Calculated properties

Ru(10-10) (7.1 Å thin film) was studied in DFT (PBE), where its mean distance to the nearest neighbour equals 2.623 Å, its distance between the film's outermost nuclei equals 5.233 Å and its shortest distance between two atoms equals 2.622 Å.
Within DFT-LDA, a neutral Mo vacancy (V_Mo) in cubic perovskite BaMoO3 (35-atom host supercell, chemical potentials taken from the elemental phases) (remark: doubtful: it includes the strain energy of another functional's geometry) is found to have a formation energy of 1.96 eV.
A sheet of Ga8Se5TeS2 was studied in PBEsol+D3(BJ) (remark: doubtful: it includes the strain energy of another functional's geometry), where its energy of mixing from Ga8Se5S3 and Ga8Se5Te3 as such sheets equals 4.406 meV/atom.
The (010) surface of Ta2O5 [Cmmm] (13.1 Å film) was studied in BLYP, where its ionization potential equals 5.16 eV.
Al2PAs [R3m] was studied in DFT (PBEsol), where its lattice constant a equals 3.940 Å, its lattice constant c equals 38.61 Å, its density equals 3.068 g/cm³, its mean distance to the nearest neighbour equals 2.396 Å and its shortest distance between two atoms equals 2.369 Å.
In experiments on Fe3Sn (P63/mmc), the ordered moment is 2.2 μB (for Fe, saturation magnetisation). Fe3Sn [P63/mmc] was studied in DFT (PBE), where its density of states within about 0.2 eV of the Fermi level equals 0.647 states/eV per atom, its spin polarisation near the Fermi level equals -5.26 % and its largest spin moment on one atom equals 2.231 μB.
Within LAK, Al6Co2Cu3Rh [Cmmm] (remark: doubtful) is found to have a net magnetic moment of 0.17 μB per atom.
Within PW91, TiPdSi2 [P21/m] (remark: doubtful: it includes the strain energy of another functional's geometry) is found to have a formation energy of -0.46 eV per atom.
AsGa5InP2Sb3 [Cm] was studied in DFT (PBE), where its mean distance from As to its 4 nearest neighbours equals 2.565 Å and its mean distance from P to its 4 nearest neighbours equals 2.499 Å.
Within DFT (r2SCAN), Ga3Hg2InSe8 [C2] is found to have a hole mass (harmonic mean over directions) of 0.293 m_e and an energy of mixing from HgIn2Se4 and HgGa2Se4 in the I-4 structure of 4.150 meV/atom.
A (110) film of GaSb (about 11 Å thick, with As for the outermost Sb) was studied in DFT (PBE), where its theoretical band gap equals 0.35 eV.
Within DFT-LDA, a 2D sheet of AgNO2 [Imm2] (layer number N = 1) is found to have an electron affinity of 6.00 eV.
Within r2SCAN+SOC, Ag2BiLi4Pb(11-20) [R3m] (7.1 Å thin film) (remark: doubtful) is found to have a density of states within about 0.2 eV of the Fermi level of 0.323 states/eV per atom.
A (11-20) slab of AlO3Y (thickness of about 11 Å, with substitution of the outermost O by Se) was studied in HSE06@PBE, where its theoretical smallest direct gap equals 3.893 eV.
HfSe4Zr(11-20) [R-3m] (5.0 Å thin film) was studied in DFT (PBE), where its surface energy equals -0.15 J/m².
The (100) surface of rutile MoO2 [P42/mnm] (4.6 Å film) was studied in DFT (PBEsol), where its mean distance to the nearest neighbour equals 1.892 Å, its distance between the film's outermost nuclei equals 4.277 Å and its shortest distance between two atoms equals 1.887 Å.
GeSiTi(001) [C2/c] (8.7 Å thin film) was studied in DFT (r2SCAN), where its density of states within about 0.2 eV of the Fermi level equals 0.640 states/eV per atom.
Neutral antisite Ga on the As sublattice (Ga_As) (next to 3 Al and 1 Ga) in AlAs2Ga2P [P3m1] (calculated in a cell of 24 atoms) was studied in DFT (PBE), where its mean outward shift of the defect site's first shell of neighbours equals 0.036 Å and its largest shift of a host atom equals 0.061 Å.
Within RPBE, KAgAlF5 [Pmmm] is found to have a formation energy of -2.76 eV per atom.
C14 Mg2Y [P63/mmc] was studied in DFT (r2SCAN), where its density of states within about 0.4 eV of the Fermi level equals 0.966 states/eV per atom.
Within PET-MAD-S 1.6 (machine-learned potential), Ca2ClN(11-20) [R-3m] (7.2 Å thin film) is found to have a surface energy of 1.01 J/m².
Within PBE+D3(BJ), a 2D sheet of Al2SSe [P63mc] (2-layer-thick film) (remark: doubtful) is found to have an electron affinity of 4.07 eV.
Within DFT (PBE), Pt-site Pb (Pb_Pt) (next to 8 Al, 2 Cu, 1 Ni and 3 Pt) in Al4CuNiPt2 [C2] (on 1 of 8 sublattice sites) is found to have a density of states within about 0.4 eV of the Fermi level of 0.332 states/eV per atom.
Within PET-OMat-S (machine-learned potential), a neutral Cd vacancy (V_Cd) (site 2 of 2) in Cd2GeO6Sn [R3] (40-atom host supercell, chemical potentials taken from the elemental phases) is found to have a formation energy of 4.76 eV.